DFT results

A 2D sheet of TiGeTe4 was studied in r²SCAN+D3(BJ), where its IP equals 4.83 eV. Within rMS-RPBEl, the (010) surface of yttrium scandium germanide YScGe2 (Pmc2_1) (film 16.7 angstroms in thickness) is found to have a D(E) averaged from about 0.2 eV below to about 0.2 eV above EF of 0.623 states/eV per atom. Within GGA-PBEsol, the (100) surface of Cu2SiSeTe2 (Cmc2_1) (film 12.2 angstroms in thickness) is found to have a surface energy σ of 0.25 J/m². The (100) surface of zirconium tantalum carbide ZrTaC2 (P4/nmm) (film 6.4 angstroms in thickness) was studied in MS1 (remark: doubtful: it includes the strain energy of another functional's geometry), where its surface energy σ equals 3.19 J/m². Ag substituting for Fe (site 1 of 6) in Fe6CoNi3 (P4mm) (16.7% Ag) was studied in rev-vdW-DF2, where its total spin moment ms of the cell equals 16.77 μ_B and its largest local spin magnetic moment μ_spin equals 2.717 μ_B. Within r²SCAN, the (101) surface of CaY5Ru4 intermetallic (P4/mmm) (film 10.0 angstroms in thickness) is found to have a work function Φ of 3.28 eV. Within PBEsol+SOC, titanium-site vanadium in MoTiSTe3 (P3m1) (1/4 substitution) (remark: doubtful: the moment doesn't fit the electron count, so bands are partly filled on this k-mesh) is found to have a total spin moment ms of the cell of 1.649 μ_B, a largest local spin magnetic moment μ_spin of 1.086 μ_B and a maximum absolute site-resolved orbital moment m_orb of 0.115 μ_B. cubic barium titanate was studied in SevenNet-0 (machine-learned potential), where its average volume per atom equals 13.1 Å3/atom. When it is measured, the volume is 12.86 Å³/atom (diffraction).